Calculated properties

crystal, space group, theory, remark, calculated band gap Eg [eV], experiment
NaBaP, "P6̄2m, #189", r2SCANh, -, 1.7, -
NaPOS₂, "P2₁, #4", HSE06, -, 5.1, -
AlTh₂SiN₅, "Ima2, #46", DD-RSH-CAM with spin-orbit coupling, -, 3.0, -
Ca₂AgSi₃, "Fmmm, #69", r²SCAN, -, 0.0, -
α-MnAs, P63/mmc, r²SCAN, -, 0.0, "band gap 0 eV (metallic, no gap)"
Na₂PtS₂, "C2/m, #12", DD-r2SCANH with spin-orbit coupling, -, 2.5, -
NaMgBN₂, "P4/nmm, #129", HSE06, -, 2.8, -
CsInS₂, "C2/c, #15", r2SCAN+rVV10, -, 2.8, -
HfO(ClO₂)₂, "I2₁2₁2₁, #24", GW (G0W0 from r2SCAN), -, 5.3, -
Sr₂FeO₃, "Immm, #71", r²SCAN, -, 1.1, -
LiTbCr2O8, P-4n2, HSE06, 4f levels left out, 3.9, -
MgRh₂Al, "P4/mmm, #123", r²SCAN, -, 0.0, -
Ba₂LaTaO₆, "C2/m, #12", HSE06, -, 5.1, -
MgPd₆Pb, "Fm3̄m, #225", r²SCAN, -, 0.0, -
TlInO₂, "R3̄m, #166", DD-r2SCANH with spin-orbit coupling, -, 1.5, -
CaCr₂Se₄, "P2/m, #10", HSE06, -, 1.0, -
LiAlS₂, "I4̄2d, #122", HSE06, -, 4.6, -
KCa₄As₃, "P4/mmm, #123", HSE06, -, 0.8, -
BaAg₂GeS₄, "I4̄2m, #121", r2SCAN+rVV10, -, 1.0, band gap 2.12 eV (tetragonal)
Li₆MgTiN₄, "I4̄, #82", r²SCAN, -, 3.6, -
SrSbSe₂F, "P2₁/c, #14", HSE06, -, 1.3, -
HgPSeS₂, "P1̄, #2", HSE06, -, 2.2, -
IrBrCl₂, "C2/m, #12", HSE06, -, 3.0, -
LiSbS₂, "C2/c, #15", HSE06, -, 0.9, -
Tl₂PbSiS₄, "Cm, #8", HSE06, -, 1.8, -
Ga(NH₃)F₃, "Aem2, #39", HSE06+D3, -, 7.7, -
Ba₂H₂Te, "I4/mmm, #139", G0W0 with spin-orbit coupling, -, 3.0, -
hexagonal LaCl3, P63/m, HSE06, -, 5.8, band gap 7.0 eV
LuAlF₆, "R3̄, #148", HSE06, -, 9.8, -
NaYCr₂O₈, "I4̄m2, #119", HSE06, -, 3.5, -
senarmontite (Sb₂O₃), -, HSE06, -, 4.1, band gap 4.2 eV (senarmontite)
CaGa2AsH2, P1, r²SCAN, -, 1.2, -